{"formula": "intermetallic Ti₂Co₃Al", "sg": "No. 65", "case": "(100) face, t_film = 6.2 Å", "xc": "PET-OMat-S (machine-learned potential)", "surface energy [J/m²]": 1.95}
{"formula": "rhombohedral KO₃I", "case": "(112̄0) face, t_film = 12.3 Å", "xc": "DFT (r2SCAN)", "ionization potential [eV]": 6.22}
{"formula": "intermetallic ScHfZn₂", "sg": "No. 225", "case": "(110) face, t_film = 4.6 Å", "xc": "hybrid DFT (HSE06)", "remark": "doubtful: it includes the strain energy of another functional's geometry", "surface energy [J/m²]": 1.48}
{"formula": "delta′-SrSiO3", "sg": "P21/c", "case": "Ga substituting for Si (site 1 of 2), 1 in 8", "xc": "hybrid DFT (HSE06)", "lattice constant a [Å]": 7.524, "lattice constant b [Å]": 6.101, "lattice constant c [Å]": 13.62, "mean distance from the doped site to its 4 nearest neighbours [Å]": 1.840, "change in volume per atom [%]": 1.504}
{"formula": "intermetallic Ca₂Pt₄AgGa₃", "sg": "No. 115", "case": "aluminum replacing gallium (5-fold site), 1 in every 12 substituted", "xc": "DFT (PBEsol)", "density of states within about 0.4 eV of the Fermi level [states/eV per atom]": 0.362}
{"formula": "vacancy-ordered double perovskite Rb2HfCl6", "sg": "Fm-3m", "case": "(111) surface, 17.5 Å film", "xc": "PET-OMAD-S (machine-learned potential)", "surface energy [J/m²]": 0.04}
{"formula": "strontium gallium sulfide (SrGa₂S₄)", "sg": "No. 66", "case": "antimony replacing sulfur (site 1 of 2), 1 in every 32 substituted", "xc": "hybrid DFT (HSE06)", "lattice constant a [Å]": 6.064, "lattice constant b [Å]": 10.54, "lattice constant c [Å]": 10.65, "mean distance from the doped site to its 2 nearest neighbours [Å]": 2.597, "change in volume per atom [%]": 1.306}
{"formula": "MgHg2SSe2", "sg": "Cmc21", "case": "(010) surface, 10.9 Å film", "xc": "hybrid DFT (HSE06)", "mean distance to the nearest neighbour [Å]": 2.506, "distance between the film's outermost nuclei [Å]": 9.110, "shortest distance between two atoms [Å]": 2.353}
{"formula": "ScRhCoSi2", "sg": "I-4m2", "case": "(100) surface, 3.8 Å film", "xc": "DFT (r2SCAN)", "density of states within about 0.2 eV of the Fermi level [states/eV per atom]": 0.765}
{"formula": "Sc4HfRu", "sg": "P4/mmm", "xc": "DFT (r2SCAN)", "lattice constant a [Å]": 3.231, "lattice constant c [Å]": 12.59}
{"formula": "Sn₃Si₅Ge₈", "sg": "No. 160", "case": "antimony replacing germanium (site 5 of 8), 1 in every 24 substituted", "xc": "r2SCAN+SOC", "remark": "doubtful: it includes the strain energy of another functional's geometry", "substitution energy [eV]": 0.82}
{"formula": "intermetallic AuAg₁₄Bi", "sg": "No. 38", "case": "neutral silver vacancy (site 5 of 7), 32-atom simulation cell, with respect to the elemental phases", "xc": "r2SCAN-L", "remark": "doubtful: it includes the strain energy of another functional's geometry", "formation energy [eV]": 0.77}
{"formula": "RuZn4", "sg": "I4/m", "xc": "hybrid DFT (HSE06)", "computed band gap [eV]": 0.00}
{"formula": "Y2NiP", "sg": "Amm2", "xc": "hybrid DFT (HSE06)", "density of states within about 0.2 eV of the Fermi level [states/eV per atom]": 0.487, "mean Fermi velocity [10⁵ m/s]": 3.789}
{"formula": "hexagonal CsAlF4", "sg": "P-62m", "case": "Sn substituting for Al, 1 in 6", "xc": "DFT (r2SCAN)", "remark": "doubtful: two programs disagree under PBEsol", "substitution energy [eV]": 6.91}
{"formula": "CoCu3In6", "sg": "P3m1", "case": "neutral Co interstitial, 30-atom cell, from the pure elements", "xc": "MACE-MPA-0 (machine-learned potential)", "formation energy [eV]": 0.82}
{"formula": "intermetallic Ta₆W₅Al", "sg": "No. 12", "xc": "DFT (r2SCAN)", "density of states within about 0.4 eV of the Fermi level [states/eV per atom]": 0.654}
{"formula": "C11b Zr₂Cu", "xc": "DFT (PBEsol)", "volume [Å³ per atom]": 18.7, "lab value": "volume = 19.33 Å³/atom (diffraction)"}
{"formula": "scandium hafnium bismuth arsenide (Sc₂Hf₂BiAs)", "sg": "No. 74", "xc": "DFT (r2SCAN)", "volume [Å³ per atom]": 22.0}
{"formula": "vanadium molybdenum niobium sulfide (VMoNbS₆)", "sg": "No. 8", "xc": "DFT (LDA)", "remark": "doubtful: it includes the strain energy of another functional's geometry", "formation energy [eV per atom]": -1.13}
{"formula": "LaPd2Ga2", "sg": "P4/nmm", "case": "(100) surface, 4.4 Å film", "xc": "DFT (r2SCAN)", "surface energy [J/m²]": 1.13}
{"formula": "intermetallic Ti₃Co₂Cu", "sg": "No. 123", "xc": "DFT (LDA)", "net magnetic moment [μB per atom]": 0.00}
{"formula": "lithium thallium chloride (Li₂TlCl₃)", "sg": "No. 71", "xc": "DFT (r2SCAN)", "formation energy [eV per atom]": -1.76}
{"formula": "Y₂SiS", "sg": "No. 141", "case": "(110) face, t_film = 9.9 Å", "xc": "hybrid DFT (HSE06)", "remark": "doubtful: it includes the strain energy of another functional's geometry", "surface energy [J/m²]": 1.46}